Within DFT (r2SCAN), face-centered cubic Co is found to have a density of states within about 0.2 eV of the Fermi level of 0.657 states/eV per atom, a mean Fermi velocity of 5.505 10⁵ m/s, a spin polarisation near the Fermi level of -62.06 % and a largest spin moment on one atom of 1.984 μB. In experiments on Co (cubic close-packed (fcc), nanocrystalline, Fm-3m), the ordered moment is 1.8 μB (film, 21.6 nm, for Co, 300 K, SQUID magnetometry).